First-principles data

Calculations on a 2D slab of BN with rSCAN yield an ionization energy of 6.10 eV. With optB88-vdW, we obtain for AlB2-type TaB2 (space group #191) a resistivity times mean free path, ρλ (in the basal plane) of 5.870 10⁻¹⁶ Ω m² and a resistivity times mean free path, ρλ (along c) of 5.651 10⁻¹⁶ Ω m². Calculations on fluorite-type SnO2 (space group Fm-3m) with MACE-MPA-0 (machine-learned potential) yield an energy relative to the P63/mmc structure of -251.1 meV/atom. Calculations on C14 SrMg2 (space group P63/mmc) with GGA-PBEsol yield a formation energy of -0.11 eV/atom. As measured, it has a formation enthalpy of -21.3 kJ/mol (Laves phase). With GGA-PBEsol, we obtain for murashkoite (FeP) (+3% biaxial strain in the (010) plane, other dimensions held) a net magnetic moment of 0.00 μB/atom. Calculations on TiTa2NbN4 (space group #10) with GGA-PBE yield a volume of 10.5 Å³/atom. With GGA-PBE, we obtain for Cs2S (space group Fm-3m) a bulk modulus of 13 GPa. Measurements on Cs2S (Pnma) find a bulk modulus of 6.7 GPa. Calculations on W3MoS8 (space group Imm2) (-1% biaxial strain in the (010) plane) with PET-OMat-S+D3(BJ) (machine-learned potential) yield an energy relative to the unstrained cell of 2.962 meV/atom and a mean in-plane stress, positive in tension of -2.752 GPa. With GGA-PBE, we obtain for Co2Cu2InAl (space group #187) a volume of 13.5 Å³/atom. With LDA, we obtain for Ti2Si2MoC5 (space group #160) a calculated band gap of 0.00 eV. With GGA-PBEsol, we obtain for Mn3AsC (space group Pm-3m) (remark: not the ground state) a net magnetic moment of 0.61 μB/atom. Calculations on H2CdGeO4 (space group Pm) (+0.5% biaxial strain in the (001) plane) with GGA-PBEsol yield a hole mass (harmonic mean over directions) of 1.502 m_e. Calculations on KRbCd2O3 (space group R-3m) (at 2 GPa) with LDA yield a volume of 22.0 Å³/atom. With vdW-DF-cx, we obtain for ordered AlAs0.5Sb0.5 (space group #115) a transverse speed of sound in a polycrystal of 2.876 km/s and an elastic Debye temperature of 319.6 K. With PBE0@PBE, we obtain for a sheet of MoS2 a calculated band gap of 2.99 eV. Calculations on HfSiO4 (space group #3) (-0.75% uniaxial strain along [010]) with r²SCAN yield a lattice constant a of 5.716 Å, a lattice constant b of 6.109 Å, a lattice constant c of 9.495 Å, a density of 4.068 g/cm³, a mean distance to the nearest neighbour of 1.701 Å and a shortest distance from Si to its first shell of neighbours of 1.615 Å. Experiment gives unstrained HfSiO4 (tetragonal, I41/amd) a density of 7 g/cm³ (298 K). With GGA-PBE, we obtain for PbSiC2 (space group #160) (-3% biaxial strain in the (0001) plane, other dimensions held) a mean electron effective mass of 0.27 m_e. With HSE06@PBE, we obtain for demicheleite-(Cl) (BiSCl) (space group Pnma) (-4.5% uniaxial strain along [010]) a calculated band gap of 2.60 eV. Measurements on unstrained BiSCl (Pnma) find a band gap of 1.89 eV (experimental value quoted from Springer Materials). Calculations on 10H-SiC (space group P3m1) (+2% uniaxial strain along [1-100], other dimensions held) with Tersoff (force field) yield an energy relative to the unstrained cell of 6.023 meV/atom and a uniaxial stress, positive in tension of 9.710 GPa. With GW (G0W0@PBE), we obtain for Hf2ZrTiO8 (space group Pmm2) a calculated band gap of 3.98 eV. Calculations on BePbSTe (space group #160) with LDA yield a mean Fermi velocity of 11.27 10⁵ m/s. With GGA-PBE, we obtain for pyrite IrO2 a formation energy of -0.71 eV/atom. In the lab, IrO2 (P42/mnm) shows a formation enthalpy of -243 kJ/mol, or -0.838 eV/atom (298 K, Barin thermochemical tables). Calculations on C54 TiSi2 with PET-OMat-S (machine-learned potential) yield a formation energy of -0.55 eV/atom. In the lab, it shows a formation enthalpy of -42.9 kcal/mol (298 K). With GGA-PBE, we obtain for Si2CGe (space group P-4m2) a lattice constant a of 3.468 Å, a lattice constant c of 5.135 Å, a density of 3.786 g/cm³ and a mean distance to the nearest neighbour of 2.086 Å.